Simulation summary

According to optB86b-vdW, InAl4P4Sb (R3m) (remark: doubtful: it includes the strain energy of another functional's geometry) has a formation energy of -0.41 eV/atom.
According to DFT-LDA, PdSi2 (Fm-3m, no. 225) (remark: without LO-TO splitting) has a highest zone-center phonon frequency of 275 cm-1.
At the r²SCAN level, GeO8Zr3 (I-42m, no. 121) (ε_biax = -2% in the (110) plane) shows a static dielectric constant of 23.2.
According to GGA-PBEsol, Ba2O6SnZr (Fm-3m, no. 225) (remark: doubtful) has a mean lattice thermal conductivity at 300 K of 5.894 W/(m K) and a mean lattice thermal conductivity at 300 K with a single isotope of each element of 5.942 W/(m K).
According to HSE, Ca2SSe2Sr (Immm, no. 71) (biaxially strained by -3.6% in the (001) plane, cell otherwise fixed) has a calculated smallest direct gap of 3.431 eV, an energy relative to the unstrained cell of 29.09 meV/atom and a mean in-plane stress, positive in tension of -5.281 GPa.
At the r2SCAN0 level, GeO4Sr2 (Ama2, no. 40) (biaxially strained by -3% in the (010) plane, cell otherwise fixed) shows a calculated band gap of 6.18 eV.
According to HSEsol, Nb3Rh (Fm-3m, no. 225) (remark: without LO-TO splitting) has a highest zone-center phonon frequency of 241 cm-1.
At the GGA-PBEsol level, CaScZn4 (Pmmm, no. 47) (ε_biax = -2% in the (001) plane) shows a density of states within about 0.2 eV of the Fermi level of 0.568 states/eV per atom, an energy relative to the unstrained cell of 6.210 meV/atom and a mean in-plane stress, positive in tension of -2.763 GPa.
According to HSE06+D3(BJ), As4Se3 (R-3m, no. 166) has a formation energy of -0.06 eV/atom.
According to GGA-PBEsol, Br6CaK2Pb (R3, no. 146) has a hole mass (harmonic mean over directions) of 2.699 m_e, a shear modulus (Hill average) of 6.50 GPa, a Young's modulus (Hill average) of 17.65 GPa, an elastic constant C11 of 32.19 GPa and an elastic constant C12 of 19.90 GPa.
At the r²SCAN level, CaLuNO (Pmma, no. 51) shows a hole mass (harmonic mean over directions) of 0.520 m_e.
As measured, KO3Ta (Pm-3m) has a smallest direct gap of 4.35 eV (single crystal, spectroscopic ellipsometry). At the DD-r2SCANH level, KO3Ta (Pm-3m, no. 221) shows a calculated smallest direct gap of 4.660 eV.
At the MACE-MPA-0 (machine-learned potential) level, Hg3MgSSeTe2 (Pm, no. 6) shows a volume of 32.3 Å³/atom.
Experimentally, unstrained In6O12W (R-3) has a volume of 12.19 Å³/atom (diffraction). According to SevenNet-0 (machine-learned potential), In6O12W (R-3, no. 148) ([0001] axis strained uniaxially by -2.4%) has a volume of 12.8 Å³/atom.
According to GGA-PBEsol, BaGa3Ru (I4mm, no. 107) has a resistivity times mean free path, ρλ (in the basal plane) of 19.11 10⁻¹⁶ Ω m², a resistivity times mean free path, ρλ (along c) of 29.52 10⁻¹⁶ Ω m², a Poisson's ratio (Hill average) of 0.310, a longitudinal speed of sound in a polycrystal of 3.519 km/s, a transverse speed of sound in a polycrystal of 1.846 km/s and an elastic Debye temperature of 218.6 K.
At the HISS+SOC level, ClILa2O2 (P4mm, no. 99) shows a volume of 23.1 Å³/atom.
At the rVV10 level, O4Ru (I-42m, no. 121) (under an applied pressure of 1.5 GPa) (remark: without LO-TO splitting) shows a highest zone-center phonon frequency of 915 cm-1.
At the GFN1-xTB (tight binding) level, B5N4P (I-4, no. 82) shows a transverse speed of sound in a polycrystal of 8.948 km/s and an elastic Debye temperature of 1531 K.
At the HSE level, Ag2MgS4Sn (P-42m, no. 111) (ε_biax = -3% in the (001) plane) shows a volume of 23.5 Å³/atom.
According to HSE, AgInMnTe3 (P1, no. 1) (ε_biax = -3% in the (100) plane) has a net magnetic moment of 0.00 μB/atom.
According to N12, BaBi2Mg2O8 (R-3, no. 148) has a mean electron effective mass of 0.35 m_e.
Measurements on BrNa (Fm-3m) find a band gap of 7.5 eV (rock-salt, approximate). According to GGA-PBEsol, B1 BrNa has a calculated smallest direct gap of 4.080 eV.
According to vdW-DF, Bi2SSeTe (Cm, no. 8) has an energy of mixing from Bi2Se2Te and Bi2S2Te in the R-3m structure of 0.250 meV/atom.
Experimentally, ClTl (Pm-3m) has a volume of 29.68 Å³/atom (diffraction). At the r2SCAN+rVV10+SOC level, ClTl (Cmcm, no. 63) shows a volume of 29.2 Å³/atom.